Calculated properties

Calculations on GeHf$_{5}$N$_{8}$ [Pm, no. 6] with r2SCAN (remark: doubtful) yield an electron effective mass of 0.44 mₑ.
Calculations on Rb$_{3}$Au$_{3}$Sb$_{2}$ [R-3m, no. 166] (uniaxially strained by -2.25% along [0001]) with HSE06@PBE yield a theoretical minimum direct band gap of 1.603 eV.
Calculations on KLaTi$_{2}$O$_{6}$ [P4/mmm, no. 123] ((100) in-plane biaxial strain of +1.5%) with LDA yield a V/N of 11.7 Å³ per atom.
Calculations on Pd3Ni3GeSi2 [P-6] (+1.6% biaxial strain in the (0001) plane) with PET-OMat-S (machine-learned potential) yield an E(ε) − E(0) of 3.091 meV per atom and an average of the two in-plane principal stresses (tension taken as positive) of 2.280 GPa.
Calculations on ordered CoGe$_{0.5}$Si$_{0.5}$ [P2$_{1}$, no. 4] (uniaxially strained by -0.5% along [001]) with PBE yield a lattice parameter a of 6.406 Å, a unit cell dimension b of 4.536 Å, a cell parameter along the c axis of 6.401 Å, a ρ$_{calc}$ of 7.806 g cm⁻³, a mean nearest-neighbor separation of 2.334 Å and a shortest Co nearest-neighbour distance of 2.289 Å.
Calculations on SrTaNb$_{2}$C$_{6}$ [Cm, no. 8] with PBE yield a V/N of 12.7 Å³ per atom.
Calculations on Pb$_{5}$C$_{4}$Ge [R3m, no. 160] with rVV10 yield an E$_{form}$ of 1.26 eV atom⁻¹.
Calculations on GeSi$_{2}$N$_{4}$ [Pm, no. 6] (uniaxially strained by +0.8% along [100]) with PBEsol yield a distance from nitrogen to the furthest atom in its first coordination sphere of 1.840 Å.
Calculations on ordered Mg$_{0.5}$Cd$_{0.5}$S [R-3m, no. 166] with LAK yield a V/N of 19.5 Å³ per atom.
With r2SCAN, we obtain for ordered W$_{0.5}$Mo$_{0.5}$Ge$_{0.25}$Si$_{1.75}$ [P4mm, no. 99] ((001) in-plane biaxial strain of +2.4%) a lattice parameter a of 3.301 Å, a cell parameter along the c axis of 15.60 Å, a ρ$_{calc}$ of 8.097 g cm⁻³, a mean nearest-neighbor separation of 2.569 Å, a shortest Ge nearest-neighbour distance of 2.606 Å and a distance from germanium to the furthest atom in its first coordination sphere of 2.722 Å.
In the lab, unstrained InAs (zinc blende, F-43m) shows a highest zone-centre phonon of 218.7 cm⁻¹ (300 K, micro-Raman backscattering). Calculations on indium(III) arsenide ((001) in-plane biaxial strain of +1%) with PBE (remark: without LO-TO splitting) yield a top zone-centre optical mode of 199 cm^-1.
Calculations on TaNbMo2 [Pmmm] (+4.5% shear strain between [010] and [001]) with PBEsol yield a DOS within ~0.2 eV of E$_{F}$ of 0.645 states/eV per atom, an avg. Fermi velocity v$_{F}$ of 6.811 10⁵ m/s, an E(ε) − E(0) of 11.23 meV per atom and a τ$_{shear}$ of 5.103 GPa.